Calculated properties

WZ indium monophosphide / DFT-PBE / atomic volume: 26 Å^3/atom; vs measured: InP (F-43m): volume = 25.27 Å³/atom (diffraction)
Ca3PCl3 [No. 221] / PBE+D3 / atomic volume: 26 Å^3/atom; vs measured: volume = 26.22 Å³/atom (diffraction)
Li2PNbS6 [R3], +2% uniaxial strain along [1-100] / PET-MAD-S 1.6+D3(BJ) (machine-learned potential) / atomic volume: 21 Å^3/atom
AlB3N4 [No. 44], at 1.5 gigapascals / PBE+D3(BJ) / atomic volume: 10 Å^3/atom
B2 caesium auride / DFT-r2SCAN / atomic volume: 39 Å^3/atom; vs measured: volume = 38.60 Å³/atom (293 K, diffraction)
ordered Al0.25In0.75N [No. 8] / GFN1-xTB (tight binding) / atomic volume: 16 Å^3/atom
Hf2ZrC3 [No. 63] / PET-OMat-S (machine-learned potential) / atomic volume: 13 Å^3/atom
NaLiNb2O6 [No. 146], [0001] axis strained uniaxially by +1.5% / DFT-PBE / atomic volume: 12 Å^3/atom
ordered InTe0.5S0.5 [No. 166] / PET-OMat-S (machine-learned potential) / atomic volume: 27 Å^3/atom
BaGe2P2 [I4/mmm] / PET-MAD-S 1.6 (machine-learned potential) / atomic volume: 24 Å^3/atom; vs measured: BaGe2P2 (P42mc): volume = 24.66 Å³/atom (diffraction)
ordered Al0.75Ga0.25N [No. 221] / PET-OMat-S (machine-learned potential) / atomic volume: 9 Å^3/atom
CoGe2 [Cmce] / DFT-r2SCAN / atomic volume: 14 Å^3/atom
MoReSe4 [No. 8], [100] axis strained uniaxially by -3.6% / rev-vdW-DF2 / atomic volume: 20 Å^3/atom
Hf2TiN3 [C2/m], C2/m order / DFT-PBE / atomic volume: 11 Å^3/atom
Mn2NiCdSb2 [No. 160] / MACE-MPA-0 (machine-learned potential) / atomic volume: 22 Å^3/atom
GeHf2O6 [No. 5], +1.2% equibiaxial strain in (100) / SevenNet-l3i5 (machine-learned potential) / atomic volume: 22 Å^3/atom
ordered InSe0.75S0.25 [No. 160] / PBE+D3(BJ) / atomic volume: 29 Å^3/atom
rocksalt zirconium(III) nitride / CHGNet 0.3.0 (machine-learned potential) / atomic volume: 12 Å^3/atom; vs measured: volume = 11.99 Å³/atom (diffraction)
B2 AlRu / PET-OMAD-S (machine-learned potential) / atomic volume: 13 Å^3/atom; vs measured: volume = 13.39 Å³/atom (diffraction)
La2FeMnO6 [No. 225] / DFT (LDA) / atomic volume: 11 Å^3/atom
ScNbGe2 [No. 31], -0.75% equibiaxial strain in (100) / DFT-PBE / atomic volume: 18 Å^3/atom
Ga2CS [No. 156] / PBE+D3(BJ) / atomic volume: 16 Å^3/atom
TiIr3O8 [Cmmm] / DFT-PBE / atomic volume: 11 Å^3/atom
NiPdGe2 [No. 31], -1.5% equibiaxial strain in (001) / SevenNet-l3i5 (machine-learned potential) / atomic volume: 15 Å^3/atom